I4/mmm In(101) on R-3c InF3(01-12) | r2SCAN+rVV10 with HSE06 band edges (remark: this method failed a lab check: a barrier's change between two metals on one substrate) | φ$_{Bn}$: 0.777 eV | φ$_{Bp}$: 5.66 eV
Pa2HfSiN2 [I41/amd], temperature: 300 | r²SCAN | proportion of heat-carrying phonon scattering due to four-phonon interactions in an r2SCAN BTE calculation at 300 K: 9.2 % | phonon MFP at 50% of cumulative κ$_{L}$ at 300 K from the Boltzmann transport equation with r2SCAN: 104.2 nm
Y$_{2}$O$_{4}$ [P31m] | r²SCAN | volume: 13.0 Å3/atom; vs measured: Y2O4 (P21/c): volume = 17.16 Å³/atom (diffraction)
Fm-3m KH(110) on Pnma CsPbBr3(010), fit 2 | r2SCAN+rVV10 | interface separation energy: 0.928 J m⁻² | shortest distance across the interface: 1.95 Å | potential step due to the interface dipole: -3.40 eV